First-principles data

Compound	Space group	Method	Remark	Result	experimental value
In2GaSn3	I-4m2	DFT-PBE	doubtful: the cell is unstable against strain in DFT	C11 -54.39 GPa; C12 160.0 GPa; C13 25.86 GPa; C33 66.79 GPa; C44 -10.70 GPa	-
CaInAl₂As	P3m1, #156	PET-OMat-S (machine-learned potential)	doubtful: the cell is unstable against strain in DFT	C11 51.05 GPa; C12 58.15 GPa; C13 28.99 GPa; C33 62.23 GPa; C44 5.33 GPa	-
rubidium nickel chloride	P6₃/mmc, #194	PET-OMat-S (machine-learned potential)	-	C11 29.31 GPa; C12 10.41 GPa; C13 5.98 GPa; C33 48.50 GPa; C44 -0.62 GPa	C11 37.1 GPa (295 K, Brillouin scattering), C33 54.2 GPa (at room temperature, by Brillouin scattering)
HfSiC₂	R3m, #160	DFT-PBEsol	doubtful: the cell is unstable against strain in DFT	C11 295.0 GPa; C12 97.26 GPa; C13 99.33 GPa; C33 373.9 GPa; C44 -10.82 GPa	-
Pb₂LaPO₆	Fm3̄m, #225	DFT-PBEsol	doubtful: the cell is unstable against strain in DFT	C11 279.8 GPa; C12 99.26 GPa; C44 -153.6 GPa	-
gold	Im3̄m, #229	SevenNet-l3i5 (machine-learned potential)	-	C11 113.7 GPa; C12 128.0 GPa; C44 33.59 GPa	-
Co₂NiGe	Fm3̄m, #225	PET-OMat-S (machine-learned potential)	-	C11 188.1 GPa; C12 192.7 GPa; C44 124.0 GPa	-
AgCuIn₄	I422, #97	PET-OMat-S (machine-learned potential)	-	C11 64.15 GPa; C12 41.66 GPa; C13 49.27 GPa; C33 68.56 GPa; C44 -3.81 GPa	-
Fe₂CoNi	P4/mmm, #123	DFT (LDA)	doubtful: the cell is unstable against strain in DFT	C11 231.9 GPa; C12 276.8 GPa; C13 214.0 GPa; C33 267.9 GPa; C44 130.5 GPa	-
β-tin nitride	P6₃/m, #176	PBE+D3(BJ)	doubtful	C11 103.8 GPa; C12 142.2 GPa; C13 66.34 GPa; C33 235.8 GPa; C44 35.41 GPa	-
Hf₂ZrSnO₈	I4̄2m, #121	DFT-PBE	doubtful: the cell is unstable against strain in DFT	C11 407.9 GPa; C12 138.7 GPa; C13 75.81 GPa; C33 262.6 GPa; C44 14.75 GPa	-
WAu₇	Im3̄m, #229	DFT-PBE	-	C11 154.7 GPa; C12 162.2 GPa; C44 40.63 GPa; Γ-point frequency of the computational cell's topmost phonon branch 142.1 cm⁻¹	-
TaNb	P4/nmm, #129	PET-OMat-S (machine-learned potential)	-	C11 224.0 GPa; C12 154.6 GPa; C13 154.7 GPa; C33 225.1 GPa; C44 -8.87 GPa	-
Ag2AlF5	P4/mmm	DFT-PBEsol	doubtful: the cell is unstable against strain in DFT	C11 77.47 GPa; C12 8.44 GPa; C13 33.03 GPa; C33 159.0 GPa; C44 -10.40 GPa	-
CoCu₂	I4/mmm, #139	DFT-PBE	-	C11 267.0 GPa; C12 74.91 GPa; C13 124.6 GPa; C33 197.4 GPa; C44 88.20 GPa; Poisson's ratio (Hill) 0.340	-
Zn₃HgS₂Te₂	P3m1, #156	SevenNet-0 (machine-learned potential)	-	C11 51.09 GPa; C12 44.28 GPa; C13 31.75 GPa; C33 79.68 GPa; C44 -4.47 GPa; Γ-point frequency of the computational cell's topmost phonon branch 260.6 cm⁻¹	-
yttrium orthoaluminate	R3̄c, #167	DFT-PBE	doubtful: the cell is unstable against strain in DFT	C11 250.5 GPa; C12 264.9 GPa; C13 84.76 GPa; C33 348.7 GPa; C44 110.9 GPa	-